Simulation summary

An isolated sheet of SnPtS₂Se₂ was studied in DFT (PBEsol), where its lattice constant a equals 3.678 Å, its lattice constant b equals 6.356 Å, its mean distance to the nearest neighbour equals 2.453 Å and its height between the outermost atoms equals 2.858 Å.
CoNi2Cu [R3m] (+1.2% uniaxial strain along [11-20]) was studied in DFT (PBEsol), where its density of states within about 0.2 eV of the Fermi level equals 1.098 states/eV per atom, its mean Fermi velocity equals 2.809 10⁵ m/s, its spin polarisation near the Fermi level equals -66.92 % and its largest spin moment on one atom equals 1.646 μB.
Within SevenNet-0 (machine-learned potential), Ti₂VIr₃ [P3m1, #156] (external pressure of 6 GPa) is found to have a volume of 14.5 Å³/atom.
GaAl₂P₂As [Cm, #8] (+3% biaxial strain in (001), no Poisson relaxation) was studied in SevenNet-0 (machine-learned potential), where its energy relative to the unstrained cell equals 20.65 meV/atom and its mean in-plane stress, positive in tension equals 4.780 GPa.
ordered Ga₀.₅Al₀.₅Bi [P3m1, #156] was studied in DFT-LDA, where its density of states within about 0.2 eV of the Fermi level equals 0.046 states/eV per atom.
Within DFT (PBEsol), MnS [P6₃/mmc, #194] (external pressure of 7.5 GPa) is found to have a theoretical band gap of 0.00 eV.
Within PET-MAD-S 1.6 (machine-learned potential), ZnPb [P-6m2, #187] (remark: without LO-TO splitting) is found to have a highest zone-center phonon of 135 cm-1.
Within mBJ, NiWO₄ [P2/c, #13] (-1.2% strain applied along the [001] axis) is found to have a theoretical band gap of 2.96 eV. Measurements on NiWO4 (P2/c) find an optical gap of 3.0 eV (from a Tauc plot that assumes an indirect gap, at room temperature, by optical absorption, on a platelet of compacted powder).
A sheet of MoSeTe was studied in vdW-DF, where its theoretical band gap equals 1.05 eV.
PdNiSi2 [Pmn21] was studied in DFT-LDA, where its formation energy equals -0.56 eV/atom.
In₂AlGaP₃As [Amm2, #38] was studied in LAK, where its theoretical band gap equals 1.40 eV.
Sn4C3Ge [P-43m] was studied in HSE06 hybrid DFT, where its theoretical band gap equals 0.00 eV.
Within revPBE, LiMg₁₄Ti [Amm2, #38] is found to have a density of states within about 0.4 eV of the Fermi level of 0.542 states/eV per atom, a spin polarisation near the Fermi level of 6.90 % and a largest spin moment on one atom of 1.111 μB.
An isolated sheet of GaTe was studied in DFT (PBEsol), where its lattice constant a equals 4.052 Å, its mean distance to the nearest neighbour equals 2.551 Å, its height between the outermost atoms equals 4.988 Å, its shortest distance from Te to its first shell of neighbours equals 2.664 Å and its longest distance from Te to its first shell of neighbours equals 2.664 Å.
CdSnSSe [Amm2, #38] (external pressure of 6 GPa) was studied in r2SCAN meta-GGA, where its density of states within about 0.2 eV of the Fermi level equals 0.184 states/eV per atom and its mean Fermi velocity equals 4.921 10⁵ m/s.
Cu₃TeS₃Cl [R3m, #160] (ε_biax = +3% in the (0001) plane) was studied in r2SCAN meta-GGA, where its theoretical band gap equals 0.66 eV.
Within r2SCAN meta-GGA, CsBa2AsBr2 [P-6m2] (+1.5% biaxial strain in the (0001) plane) is found to have an energy relative to the unstrained cell of 2.703 meV/atom and a mean in-plane stress, positive in tension of 0.687 GPa.
Within DFT-LDA, CaMgS₂ [P4/mmm, #123] (remark: doubtful: it includes the strain energy of another functional's geometry) is found to have an energy relative to the R-3m order of 42.16 meV/atom.
Within DFT (PBEsol), LiO₄Cl [Cmcm, #63] (remark: doubtful) is found to have a lattice constant b of 7.203 Å.
MgO [Fm-3m] (+1.6% biaxial strain in the (001) plane) was studied in rigid-ion Morse (force field), where its energy relative to the unstrained cell equals 4.605 meV/atom and its mean in-plane stress, positive in tension equals 4.643 GPa.
Within r2SCAN meta-GGA, TiSi₂O₆ [C2, #5] is found to have a volume of 14.3 Å³/atom.
Within DFT (PBE), LiGaSe₂ [R3m, #160] (strained +1.2% in shear between [1-100] and [0001]) is found to have a mean distance to the nearest neighbour of 2.411 Å, a shortest distance from Ga to its first shell of neighbours of 2.317 Å and a longest distance from Ga to its first shell of neighbours of 2.583 Å.
InGa₂As₂Sb [P3m1, #156] (-1.2% strain applied along the [1-100] axis) was studied in DFT (PBEsol), where its energy relative to the unstrained cell equals 0.998 meV/atom and its uniaxial stress, positive in tension equals -0.948 GPa.
Cu2InGaTe4 [I-4] (+3% uniaxial strain along [001]) was studied in BLYP (remark: doubtful: the gap is so narrow that the bands may be crossed or inverted), where its theoretical band gap equals 0.12 eV. Experiment gives Cu2InGaTe4 (alloy, I-42d) a band gap of 1.27 eV (film, optical absorption).